Computed values

Formula & Symmetry & System & Method & Remark & Result & measured \\
\hline
VYSe4 & No. 88 & - & DFT-HSE06 & - & calculated density 5.060 g/cm3; mean nearest-neighbour distance 2.386 Å; a 6.380 Å; lattice constant c 14.70 Å; mean radius of the first coordination shell around the selenium site 2.275 Å & - \\
Mg3RuGa3Ge2 & P-62m & - & DFT-HSE06 & - & formation energy from the elements -0.25 eV atom⁻¹ & - \\
ordered Ta2.5Nb0.5S2 & No. 65 & - & r2SCAN+D3(BJ) & doubtful & DOS near EF (about ±0.4 eV) 0.477 states/eV per atom & - \\
Hf2SSeTe2 & Imm2 & - & DFT-PBEsol & - & calculated bandgap 0.00 eV & - \\
Nb4Ta2C3N3 & No. 156 & - & r2SCAN+SOC & - & formation energy from the elements -0.96 eV atom⁻¹ & - \\
SnGe & P63mc & -1% uniaxial strain along [0001] & DFT-HSE06 & - & calculated bandgap 0.00 eV & - \\
RhSrKH6 & No. 216 & +1% biaxial strain in the (110) plane & RS-DDH & - & calculated smallest valence-to-conduction band gap at the same k-point 5.604 eV & - \\
TiAs2S6 & R3 & - & r2SCAN+D3(BJ)-ATM & - & mh* (harmonic average over directions) 1.451 m₀ & - \\
Sn2Ga2Mg4CaSr & No. 38 & - & BEEF-vdW & - & formation energy from the elements -0.36 eV atom⁻¹ & - \\
BiNbO4 (bismuth orthoniobate) & No. 15 & +2% biaxial strain in the (001) plane, other dimensions held & DFT-PBEsol & without LO-TO splitting & top zone-centre optical mode 732 1/cm & unstrained BiNbO4 (Pnna): highest zone-centre phonon = 894 cm⁻¹ (powder, Raman scattering at room temperature) \\
ordered In0.25Al0.75P & No. 25 & on the lattice of InAl3As4 & r2SCAN+D3(BJ) & - & calculated bandgap 1.99 eV & - \\
Nb5WC6 & No. 187 & - & DFT-r2SCAN & - & formation energy from the elements -0.24 eV atom⁻¹ & - \\
BiAuCaSr & No. 216 & - & PET-OMAD-S (machine-learned potential) & - & longitudinal sound speed in the polycrystalline material 2.971 km s⁻¹; S-wave velocity of the polycrystalline material 1.602 km s⁻¹; Debye temperature from elastic constants 175.0 K & - \\
GaInSSe & No. 160 & - & MGGAC & doubtful & me* 0.25 m₀ & - \\
YCoIn5 & P4/mmm & - & r2SCAN+rVV10 & - & formation energy from the elements -0.33 eV atom⁻¹ & - \\
V4GeSiN2 & No. 187 & - & HISS+SOC & - & calculated bandgap 0.00 eV & - \\
Li2CaCd2Te4 & C2/m & - & DFT-PBEsol & doubtful & mean clamped-ion dielectric constant 7.692; direction-averaged n(0) 2.773 & - \\
Cu3Au-type Ni3Mn & - & - & rSCAN & - & DOS near EF (about ±0.2 eV) 0.498 states/eV per atom; mean Fermi velocity ⟨vF⟩ 4.587 10⁵ m/s; spin polarization near the Fermi level -27.80 %; largest local spin magnetic moment μ_spin 3.611 Bohr magnetons & ordered moment = 3.5 μB (for Mn, roughly) \\
Ga3Cu2Ta & No. 123 & - & vdW-DF2 & - & frequency of the lowest Γ-point optical mode (negative values denote imaginary frequencies) -28.11 1/cm & - \\
Zn2Cd3Se3STe & No. 8 & -1% uniaxial strain along [010] & DFT-HSE06 & - & calculated smallest valence-to-conduction band gap at the same k-point 1.253 eV; E_strain 0.480 meV per atom; uniaxial stress σ (positive in tension) -0.572 GPa & - \\
hcp zinc metal & - & - & optB88-vdW & - & cell volume per atom 15.0 A^3/atom & volume = 15.21 Å³/atom (diffraction) \\
chalcopyrite zinc germanium diarsenide & - & +2.4% biaxial strain in the (110) plane & PET-OMat-S (machine-learned potential) & without LO-TO splitting & top zone-centre optical mode 251 1/cm & unstrained ZnGeAs2 (I-42d): highest zone-centre phonon = 276 cm⁻¹ (room-temperature micro-Raman) \\
TiHfSe2Te2 & No. 10 & +1% uniaxial strain along [010] & rVV10 & - & maximum first-shell bond length around hafnium 2.887 Å; average transverse strain -0.368 % & - \\
MgCu2GeSe4 & No. 82 & - & SevenNet-l3i5 (machine-learned potential) & without LO-TO splitting & top zone-centre optical mode 275 1/cm & - \\